First-principles data

Crystal & Space group & Functional & Remark & Bulk modulus [GPa] & observed \\
\hline
antiperovskite Lu3InN & - & PET-OMAD-S (machine-learned potential) & - & 97 & - \\
InGa2PAs2 & I-4m2 & GGA-PBEsol & - & 68 & - \\
ordered Cs0.75K0.25F & Pm-3m & GGA-PBE & - & 22 & - \\
half-Heusler YNiSb & - & PET-OMAD-S (machine-learned potential) & - & 97 & - \\
Cu1 Sc1 Sn1 & F-43m & PET-OMAD-S (machine-learned potential) & - & 82 & - \\
rock salt HfC & Fm-3m & GGA-PBE & - & 239 & bulk modulus 241 GPa (298 K) \\
WMoIrAg & Pmm2 & GGA-PBEsol & - & 281 & - \\
Ca1 N2 Sr1 Zn1 & Cmcm & GGA-PBEsol & - & 78 & - \\
Zn4S3O & P-43m & GGA-PBEsol & - & 90 & - \\
zinc blende AlP & - & GGA-PBEsol & - & 87 & bulk modulus 95 GPa \\
rock salt LuS & Fm-3m & GGA-PBEsol & - & 113 & - \\
α-Sc & - & GGA-PBEsol & - & 57 & bulk modulus 56 GPa (polycrystal, 298 K) \\
ordered SrSe0.5S0.5 & P4/mmm & PET-OMAD-S (machine-learned potential) & - & 49 & - \\
TiWRuAg & P4mm & MACE-MPA-0 (machine-learned potential) & doubtful: it relaxed to a cell whose proportions differ from the given one's by over 8% & 183 & - \\
zircon-type LaVO4 & - & GGA-PBEsol & - & 117 & LaVO4 (I41/amd): bulk modulus 93 GPa (nanostructure, high-pressure XRD) \\
Be1 Cd2 Se3 & I-4m2 & PET-OMAD-S (machine-learned potential) & - & 58 & - \\